compound  space group  system  method  remark  result  measured
Na2La2SbCl5  I4/mmm  under 8 GPa pressure  PBE+D3(BJ)  -  theoretical band gap Eg 0.00 eV  -
Sn  Pm-3m  -  r2SCAN meta-GGA  -  mean atomic volume 28.5 Å³/atom  Sn (I41/amd): volume = 27.06 Å³/atom (298 K, diffraction)
TaTiSi2  Cmmm  -  DFT (PBE)  -  bulk modulus B0 153 GPa  -
VSe2 (vanadium diselenide)  -  2D form, uniaxial strain εxx = +0.5%, x ∥ shortest lattice vector  DFT (PBE)  not the ground state; doubtful  magnetic moment 0.20 μB per atom  -
Ta2W2Ge3Si5  Pm  +3.6% uniaxial strain along [001]  BLYP  -  density of states within about 0.4 eV of the Fermi energy 0.279 states/eV per atom  -
In2SbP  P-4m2  -  r2SCAN+D3(BJ)-ATM  -  mean atomic volume 29.9 Å³/atom  -
beta-TaNO  P2_1/c  -  DFT-LDA  -  shortest N nearest-neighbour distance 2.040 Å; longest N bond length in the first coordination shell 2.134 Å  -
rutile niobium dioxide  P4_2/mnm  -  optB86b-vdW  doubtful: it includes the strain energy of another functional's geometry  ΔEf -2.76 eV/atom  formation enthalpy = -797 kJ/mol (rutile type)
Ba2SbTaO6  P4/mmm  -  MACE-MPA-0 (machine-learned potential)  -  G_VRH 54.37 GPa; isotropic Young's modulus in the Voigt–Reuss–Hill (VRH) scheme 140.2 GPa; single-crystal elastic constant C11 220.2 GPa; single-crystal elastic constant C12 62.05 GPa; single-crystal elastic constant C13 67.95 GPa; single-crystal elastic constant C33 167.4 GPa  -
Fe2GaP  P21  -  r2SCAN meta-GGA  -  theoretical band gap Eg 0.00 eV  -
Ga2AlInSb4  Pmm2  +4.5% uniaxial strain along [010], other dimensions held  DFT (PBE)  -  mean NN distance 2.755 Å; shortest Ga nearest-neighbour distance 2.718 Å; longest Ga bond length in the first coordination shell 2.784 Å  -
1T-palladium ditelluride  -  -3% (0001) biaxial strain, out-of-plane dimension fixed  PET-OMAD-S (machine-learned potential)  -  lowest ω_opt(Γ) (< 0 if imaginary) 86.05 cm^-1  -
PbZnS2  P-6m2  -  DFT-LDA  doubtful: it includes the strain energy of another functional's geometry  ΔEf -0.46 eV/atom  -
InScN2  P3m1  ε_biax = +2% in the (0001) plane  DFT (PBEsol)  -  lattice constant a 3.606 Å; lattice constant c 5.288 Å; D_calc 5.236 g cm⁻³; mean NN distance 2.121 Å; shortest N nearest-neighbour distance 2.099 Å; longest N bond length in the first coordination shell 2.189 Å  -
Co2Cu3  R-3m  -  DFT (PBE)  -  lattice constant a 2.511 Å; lattice constant c 31.72 Å; D_calc 8.877 g cm⁻³; mean NN distance 2.511 Å; shortest Cu nearest-neighbour distance 2.511 Å; longest Cu bond length in the first coordination shell 2.583 Å  -
SnGe3O8  Immm  -1.2% uniaxial strain parallel to [010]  rigid-ion Morse (force field)  -  energy difference ΔE with respect to the unstrained lattice 1.880 meV atom⁻¹; uniaxial stress (+ tensile, − compressive) -5.058 GPa  -
Al2SeS  -  sheet, +2% biaxial strain in its plane  r2SCAN meta-GGA  -  conduction band minimum below the vacuum level 3.87 eV  -
Zn2SnGeO6  R3  -  DFT (PBE)  -  theoretical band gap Eg 1.46 eV  -
CaMg4Y  F-43m  -  DFT (PBE)  -  mean atomic volume 26.8 Å³/atom  -
GdFePt  Imma  -1.2% biaxial strain in the (001) plane  PET-OMat-S (machine-learned potential)  -  mean atomic volume 17.6 Å³/atom  -
tetragonal tungsten disilicide  -  -  DFT (PBEsol)  without LO-TO splitting  top zone-centre optical mode 447 cm^-1  WSi2 (I4/mmm): highest zone-centre phonon = 450 cm⁻¹ (film, Raman scattering)
Mn3Fe3Ga2  Amm2  ε_biax = +3% in the (010) plane  SevenNet-0 (machine-learned potential)  -  energy difference ΔE with respect to the unstrained lattice 11.55 meV atom⁻¹; half-trace of the in-plane stress tensor (compression negative) 4.930 GPa  -
SnGeSe2  -  sheet  DFT (PBE)  doubtful  valence band maximum below the vacuum level 4.74 eV  -
C40 tantalum disilicide  P6_422  -  MACE-MPA-0 (machine-learned potential)  -  mean atomic volume 14.5 Å³/atom  volume = 14.47 Å³/atom (diffraction)
rock salt boron phosphide  -  -  r2SCAN+rVV10  -  theoretical band gap Eg 0.00 eV  BP (F-43m): band gap = 2.0 eV (300 K)
CaOsO2S  P4/mmm  -  MACE-MPA-0 (machine-learned potential)  doubtful: it relaxed to a cell whose proportions differ from the given one's by over 8%  lowest ω_opt(Γ) (< 0 if imaginary) -160.4 cm^-1  -
WO3 (tungsten trioxide)  P4/nmm  -  DFT-LDA  -  speed of sound (shear waves, polycrystal) 3.878 km s⁻¹; Debye temperature from elastic constants 538.1 K  WO3 (phase not stated): Debye temperature = 380 K (1 to 55 K, calorimetric, heat capacity)
Ti2VCN2  C2/m  ε_biax = -0.5% in the (100) plane  DFT (PBEsol)  -  density of states within about 0.4 eV of the Fermi energy 0.431 states/eV per atom; energy difference ΔE with respect to the unstrained lattice 0.874 meV atom⁻¹; half-trace of the in-plane stress tensor (compression negative) -3.021 GPa  -
HfSiO4 (hafnium silicate)  P-3m1  -  DFT (PBE)  -  mean atomic volume 23.1 Å³/atom  HfSiO4 (I41/amd): volume = 10.73 Å³/atom (diffraction)
BaSrTi2O6 (BST50)  Pm  -1.5% uniaxial strain parallel to [100]  revTPSS  -  conduction-band effective mass 0.69 m0  -
Cd8S5Se3  Pm  +1% uniaxial strain along [001]  PBE+D3(BJ)  -  theoretical Eg^dir 1.074 eV  -
Cs2HgF4  I4/mmm  +3% biaxial strain in the (001) plane, other dimensions held  GLLB-SC  -  theoretical band gap Eg 4.62 eV  -